Computed values

NdCr2Fe10 (Immm)
functional: PBE
volume per atom: 13 Å^3/atom

GeC (P3m1), (0001)-plane biaxial strain: -1.5%
functional: PBEsol+D3(BJ)
volume per atom: 12 Å^3/atom

ordered Zr0.5Ti0.5Si2 (Amm2)
functional: PET-OMat-S (machine-learned potential)
volume per atom: 16 Å^3/atom

Ag6GeCrS8 (Pm), (010)-plane biaxial strain: +2%
functional: PET-OMAD-S (machine-learned potential)
volume per atom: 21 Å^3/atom

W4Mo2Ir3Ag3 (Pm), (001)-plane biaxial strain: -3%
functional: r2SCAN
volume per atom: 15 Å^3/atom

cubic PbZrO3 (Pm-3m), Pm-3m starting model
functional: PBEsol
volume per atom: 14 Å^3/atom
measured: PbZrO3 (Pbam): volume = 14.27 Å³/atom (100 K, diffraction)

Zr3Se2S4 (P-1)
functional: r2SCAN+D3(BJ)
volume per atom: 24 Å^3/atom

paraelectric LiNbO3 (R-3c), (0001)-plane biaxial strain: -3%
functional: PET-OMAD-S (machine-learned potential)
volume per atom: 10 Å^3/atom
measured: unstrained LiNbO3 (R-3c): volume = 10.29 Å³/atom (diffraction)

Bi2O3 (P-3m1), external pressure of 3 GPa
functional: PBE+D4
volume per atom: 15 Å^3/atom
measured: Bi2O3 (P-421c) at ambient pressure: volume = 16.91 Å³/atom (diffraction)

CuCoAl2 (Fm-3m)
functional: SevenNet-0 (machine-learned potential)
volume per atom: 12 Å^3/atom

Rh2Sb (Fm-3m)
functional: LDA
volume per atom: 17 Å^3/atom
measured: Rh2Sb (Pnma): volume = 15.89 Å³/atom (diffraction)

ZrO2 (Pca21), (001)-plane biaxial strain: +0.5%
functional: PBEsol
volume per atom: 11 Å^3/atom
measured: unstrained ZrO2 (Pca21): volume = 11.28 Å³/atom (diffraction)

ordered PbTe0.5S0.5 (P4/mmm)
functional: r2SCAN
volume per atom: 31 Å^3/atom

MgZnAsF (P3m1), external pressure of 6 GPa
functional: PBE
volume per atom: 19 Å^3/atom

CaMgCl4 (C2/m), 67% unlike-species pairs, C2/m ordering
functional: PBE+D3(BJ)
volume per atom: 25 Å^3/atom

WTiSe2Te2 (P-6m2), (0001)-plane biaxial strain: +0.5%
functional: rev-vdW-DF2
volume per atom: 24 Å^3/atom

La2ZnGe3Si3 (Amm2)
functional: PBEsol
volume per atom: 21 Å^3/atom

SnGeSi2O8 (Pm), external pressure of 7.5 GPa
functional: rigid-ion Morse (force field)
volume per atom: 9 Å^3/atom

BiCuSeO (P4/nmm), external pressure of 10 GPa
functional: r2SCAN
volume per atom: 16 Å^3/atom

GaAlNSb (R3m)
functional: LDA
volume per atom: 18 Å^3/atom

NiPd (R-3m)
functional: EAM (force field)
volume per atom: 13 Å^3/atom

GeTiO4 (Cmmm)
functional: BLYP
volume per atom: 11 Å^3/atom

YGa2AlN4 (Pm), (001)-plane biaxial strain: -1.6%
functional: PBEsol
volume per atom: 12 Å^3/atom

4H-Ge (P63/mmc)
functional: PBE
volume per atom: 24 Å^3/atom
measured: Ge (Fd-3m): volume = 22.64 Å³/atom (298 K, diffraction)